First-principles data

[rev-vdW-DF2] rhombohedral Au₂Pd₂SnSb (gold palladium tin antimonide) (#160): volume = 21.1 Å³ per atom
[PBEsol] AuCu2SbS4 (I-42m), +2% uniaxial strain along [001]: volume = 20.2 Å³ per atom
[PET-OMAD-S (machine-learned potential)] rhombohedral Al₅N₂As₂Sb (#160): volume = 18.1 Å³ per atom
[PBEsol] YOs2P2 (I4/mmm): volume = 15.5 Å³ per atom
[LDA] TlAsTe2 (R3m): volume = 29.2 Å³ per atom
[r2SCAN] monoclinic HfO2 (P21/c), +3% uniaxial strain along [001]: volume = 11.6 Å³ per atom [observed: unstrained HfO2 (P21/c): volume 11.53 Å³/atom (diffraction)]
[TM] tetragonal BaRh₂P₂ (barium rhodium phosphide) (#139): volume = 19.3 Å³ per atom
[optPBE-vdW] rhombohedral CaNaSCl (#160): volume = 24.6 Å³ per atom
[HSE06] trigonal barium zinc oxide (#152), -1% uniaxial strain along [1-100]: volume = 16.8 Å³ per atom [observed: unstrained BaZnO2 (P3121): volume 17.00 Å³/atom (diffraction)]
[r2SCAN+rVV10] RuPdP (P4/nmm): volume = 14.6 Å³ per atom
[r2SCAN+rVV10] W2CuPt (Pmmm): volume = 14.4 Å³ per atom
[r2SCAN] LaMnCoGe2 (I-4m2) (remark: doubtful): volume = 18.5 Å³ per atom
[SCAN+rVV10] rhombohedral LuInC₃N₆ (#146) (remark: doubtful: the cell isn't fully relaxed): volume = 14.2 Å³ per atom
[PET-MAD-S 1.6 (machine-learned potential)] gahnite (zinc aluminate), -1.5% biaxial strain in the (001) plane: volume = 9.3 Å³ per atom [observed: unstrained ZnAl2O4 (Fd-3m): volume 9.44 Å³/atom (diffraction)]
[PBEsol] tetragonal intermetallic Mg₆AgSn (#123): volume = 20.9 Å³ per atom
[HSE12] tetragonal intermetallic Ti₄RhAu₃ (#139): volume = 15.9 Å³ per atom
[PBEsol] rhombohedral BaSr₂Al₄O₉ (barium strontium aluminum oxide) (#166): volume = 11.2 Å³ per atom
[r2SCAN] orthorhombic intermetallic Zr₄PtZn (#65): volume = 20.2 Å³ per atom
[r2SCAN] Pb2Sn2S3Se (R-3m), -1.5% uniaxial strain along [0001]: volume = 26.2 Å³ per atom
[HSEsol] hexagonal intermetallic TiZnAl (#187): volume = 15.0 Å³ per atom
[PET-MAD-S 1.6 (machine-learned potential)] cubic lithium zinc antimonide (#216): volume = 21.1 Å³ per atom
[CHGNet 0.3.0 (machine-learned potential)] CaIrO3-type magnesium metagermanate, -1% biaxial strain in the (100) plane: volume = 9.4 Å³ per atom [observed: unstrained MgGeO3 (C2/c): volume 10.88 Å³/atom (293 K, diffraction)]
[MACE-MPA-0 (machine-learned potential)] monoclinic intermetallic HfTi₄Mn (#12): volume = 16.6 Å³ per atom
[SevenNet-l3i5 (machine-learned potential)] cubic intermetallic ScHfRh₂ (#225): volume = 17.3 Å³ per atom